| compound | symmetry | method | result | experiment |
|---|---|---|---|---|
| VSn<sub>3</sub>S<sub>7</sub>Se | P3m1 | rev-vdW-DF2 | formation energy -0.5 eV per atom | - |
| AgSbO2 | P4mm | SevenNet-l3i5+D3(BJ) (machine-learned potential) | second-order elastic constant C<sub>11</sub> 59.46 GPa; second-order elastic constant C<sub>12</sub> 96.38 GPa; second-order elastic constant C<sub>13</sub> 42.89 GPa; second-order elastic constant C<sub>33</sub> 91.24 GPa; second-order elastic constant C<sub>44</sub> 6.78 GPa | - |
| Si | Ia-3 | PET-OMat-S (machine-learned potential) | shear modulus (VRH average) 50.93 GPa; polycrystalline Young's modulus (Hill) 126.7 GPa; second-order elastic constant C<sub>11</sub> 155.1 GPa; second-order elastic constant C<sub>12</sub> 46.11 GPa; second-order elastic constant C<sub>44</sub> 48.69 GPa; ν<sub>VRH</sub> 0.244 | Si (Fd-3m): shear modulus = 65 GPa (single crystal, approximate), Poisson's ratio = 0.22 (298 K); Si (diamond, Fd-3m): Young's modulus = 169 GPa (298 K, in the (111) plane) |
| tetragonal silicon disulfide | - | MACE-MPA-0+D3(BJ) (machine-learned potential) | V/N 21 Å^3/atom | volume = 21.34 Å³/atom (diffraction) |